Computed values

Calculations on ZnLiNaS2 (space group P3m1) with r2SCAN yield a calculated lowest direct bandgap of 2.473 eV. Experiment gives ZnLiNaS2 (alloy, P-3m1) a band gap of 3.41 eV (UV-Vis transmission). With PET-OMAD-S (machine-learned potential), we obtain for Pb3CdS2Se2 (space group Pmm2) a wavenumber of the lowest-lying optical phonon at the Brillouin zone centre (negative if imaginary) of 26.22 cm^-1. With mTASK, we obtain for Ga4PAs2Sb (space group I-4) a hole conductivity effective mass (directional harmonic mean) of 0.150 m₀. Calculations on SrGeN2O8 (space group C2/m) with r2SCAN yield a ΔHf of -0.9 eV atom⁻¹. Calculations on PtS (space group P4_2/m) (-4.5% uniaxial strain parallel to [110]) with r2SCAN yield a mean atomic volume of 17 Å³/atom. As measured, unstrained PtS (P42/mmc) has a volume of 18.36 Å³/atom (diffraction). Calculations on K2RbCsI4 (space group P2/m) with HISS yield a calculated lowest direct bandgap of 5.219 eV. With TASK, we obtain for ZnLiP (space group P4/nmm) (remark: doubtful) a me* of 0.27 m₀. Calculations on TiRhAl4 (space group Cmmm) with HSE06 yield a DOS within ~0.2 eV of EF of 0.371 states/eV per atom. With HSE06, we obtain for InZnNbHf (space group P4mm) a DOS within ~0.2 eV of EF of 0.379 states/eV per atom, a ⟨vF⟩ of 5.348 10⁵ m/s, a Hill-averaged shear modulus GH of 62.11 GPa, a VRH-averaged elastic modulus E of 159.8 GPa, an elastic stiffness c11 of 220.6 GPa and an elastic stiffness c12 of 86.03 GPa. With vdW-DF2, we obtain for Al2InP2Sb (space group P3m1) (under biaxial strain of +1.2% in the (0001) plane) a mean atomic volume of 27 Å³/atom. Calculations on Zn3FeZr2 (space group R-3m) with PBEsol+DMFT yield a calculated energy gap of 0.0 eV. Calculations on HfNa2TeO6 (space group R-3) with r2SCAN (remark: without LO-TO splitting) yield a highest optical phonon frequency at Γ of 866 cm^-1.